DFT results

Crystal; Symmetry; System; Theory; Result; experiment
omega-phase zirconium; -; -; DFT (PBEsol); lowest optical phonon at the zone centre (negative if imaginary) 68.13 cm⁻¹; -
hcp cadmium metal; -; at 6 GPa; PBEsol+D3(BJ); lowest optical phonon at the zone centre (negative if imaginary) 59.09 cm⁻¹; -
Al3InP4; P-43m, #215; +0.5% equibiaxial strain in (001); GFN1-xTB (tight binding); lowest optical phonon at the zone centre (negative if imaginary) 79.54 cm⁻¹; -
TiFeCoPt; P4mm, #99; -; PET-OMat-S (machine-learned potential); lowest optical phonon at the zone centre (negative if imaginary) 123.0 cm⁻¹; -
Sc3InN4; P-43m, #215; -; DFT (PBE); lowest optical phonon at the zone centre (negative if imaginary) 155.9 cm⁻¹; -
VSi; Cmmm, #65; -; DFT (PBEsol); lowest optical phonon at the zone centre (negative if imaginary) -66.06 cm⁻¹; -
Rh2Ni3Al10; P4/mmm; +4.5% biaxial strain in the (001) plane; DFT (PBEsol); lowest optical phonon at the zone centre (negative if imaginary) 56.42 cm⁻¹; -
ScCoO3; R-3c; -; PET-OMat-S (machine-learned potential); lowest optical phonon at the zone centre (negative if imaginary) -198.4 cm⁻¹; -
Sn2SSe; Pmm2, #25; -0.5% uniaxial deformation along [010]; DFT (PBE); lowest optical phonon at the zone centre (negative if imaginary) -55.45 cm⁻¹; -
CrTiN2; P4/mmm, #123; -; SevenNet-l3i5 (machine-learned potential); lowest optical phonon at the zone centre (negative if imaginary) 120.5 cm⁻¹; -
Mg2CdPAs; P3m1; -; PET-OMAD-S (machine-learned potential); lowest optical phonon at the zone centre (negative if imaginary) 107.1 cm⁻¹; -
Cu2In2S3Se; C2; -; PET-MAD-S 1.6+D3(BJ) (machine-learned potential); lowest optical phonon at the zone centre (negative if imaginary) 58.52 cm⁻¹; -
w-BN; P63mc; -0.75% biaxial strain in the (0001) plane; DFT (PBEsol); "lowest optical phonon at the zone centre (negative if imaginary) 470.9 cm⁻¹; mean electronic relative permittivity 4.568"; unstrained BN (F-43m): electronic permittivity 4.5
zinc orthosilicate; I-42m, #121; -; PET-OMat-S (machine-learned potential); lowest optical phonon at the zone centre (negative if imaginary) 135.7 cm⁻¹; -
SiGe; Ama2, #40; shear strain of +1.5% between the [001] and [010] directions; Tersoff (force field); lowest optical phonon at the zone centre (negative if imaginary) 124.1 cm⁻¹; -
Cd2ZnS2Se; I-4m2, #119; -; DFT (LDA); lowest optical phonon at the zone centre (negative if imaginary) 38.70 cm⁻¹; -
rock-salt hafnium mononitride; -; -0.8% equibiaxial strain in (001); PET-OMat-S (machine-learned potential); lowest optical phonon at the zone centre (negative if imaginary) 465.4 cm⁻¹; -
W4Nb; I4/mmm, #139; -; PET-OMat-S (machine-learned potential); lowest optical phonon at the zone centre (negative if imaginary) 104.5 cm⁻¹; -
SrCeAlO4; I4mm, #107; -; PET-OMat-S (machine-learned potential); lowest optical phonon at the zone centre (negative if imaginary) 113.0 cm⁻¹; -
LaCu2; P6/mmm, #191; -; MACE-MPA-0 (machine-learned potential); lowest optical phonon at the zone centre (negative if imaginary) 106.6 cm⁻¹; -
MgZnSe2; P63mc, #186; +3.6% equibiaxial strain in (0001); DFT (PBEsol); lowest optical phonon at the zone centre (negative if imaginary) 33.03 cm⁻¹; -
K2Au2GeSe4; Fddd; -; DFT (PBE); "lowest optical phonon at the zone centre (negative if imaginary) 18.15 cm⁻¹; mean electronic relative permittivity 6.135; long-wavelength refractive index (mean over directions) 2.477"; -
Zr2O3Se; Pmm2, #25; -; SevenNet-0+D3(BJ) (machine-learned potential); lowest optical phonon at the zone centre (negative if imaginary) 53.90 cm⁻¹; -
In2SeS; -; atomically thin sheet; DFT (PBEsol); lowest optical phonon at the zone centre (negative if imaginary) 70.82 cm⁻¹; -